DFT results

ordered Ga0.5Al0.5N (010) surface (space group Pmc2_1), 11.0 Å thin film | PBE | conduction band minimum below the vacuum level: 3.6 eV
Co2GeS2Se (001) surface (space group P2_1), 16.6 Å thin film | PBEsol | conduction band minimum below the vacuum level: 4.9 eV
WMo2S4TeSe, free-standing 2D crystal | PBE+rVV10L (remark: doubtful) | conduction band minimum below the vacuum level: 3.6 eV
2H-tungsten ditelluride, free-standing 2D crystal, 4 layers thick | rev-vdW-DF2 | conduction band minimum below the vacuum level: 4.0 eV
ordered Si0.5Ge0.25Sn0.25 (11-20) surface (space group R3m), H-terminated 10.3 Å slab | MS2 | conduction band minimum below the vacuum level: 3.4 eV
tantalum pentoxide (010) surface (space group Cmmm), 19.7 Å thin film | PBEsol | conduction band minimum below the vacuum level: 4.7 eV; vs experiment: Ta2O5 (phase not stated): electron affinity = 3.3 eV
zinc-blende SiGe (space group F-43m), (110) surface, 7.9 Å film, hydrogen-capped | HSE06 | conduction band minimum below the vacuum level: 3.1 eV
B4N2PAs (11-20) surface (space group P3m1), 5.9 Å thin film | r²SCAN (remark: doubtful: the cells may differ in a second way, such as a distortion that only some of them made, so their differences needn't come from the stated change) | conduction band minimum below the vacuum level: 3.8 eV
hexagonal antiperovskite Ba3NSb (11-20) surface (space group P6_3/mmc), 7.6 Å thin film | PBE | conduction band minimum below the vacuum level: 2.1 eV
InGaO3 II (10-10) surface, 11.5 Å thin film | HSE06@PBE | conduction band minimum below the vacuum level: 4.7 eV
ordered Ga0.5Al0.5Sb (11-20) surface (space group P3m1), 8.7 Å thin film | PBE+D3(BJ) | conduction band minimum below the vacuum level: 3.9 eV
wurtzite CdS (space group P63mc), (11-20) surface, 6.3 Å film | PBE0@PBE | conduction band minimum below the vacuum level: 3.5 eV; vs experiment: CdS (P63mc): electron affinity = 4.8 eV (single crystal, photoemission)
Na5SrCaP3 (100) surface (space group I-4m2), 9.9 Å thin film | HSE06@PBE (remark: doubtful: the step to a band edge, which was taken from another method's bands, may not hold here) | conduction band minimum below the vacuum level: 2.2 eV
yttrium oxide (0001) surface (space group R-3c), 7.6 Å thin film | LDA | conduction band minimum below the vacuum level: 1.6 eV; vs experiment: Y2O3 (Ia-3): electron affinity = 1.84 eV
3R-MoS2 (space group R3m), sheet, 2 layers | HSE06@PBE (remark: doubtful: the step to a band edge, which was taken from another method's bands, may not hold here) | conduction band minimum below the vacuum level: 3.8 eV; vs experiment: MoS2 (P63/mmc): electron affinity = 4 eV
Pb3S2Se (11-20) surface (space group P-3m1), 8.6 Å thin film | PBE | conduction band minimum below the vacuum level: 3.4 eV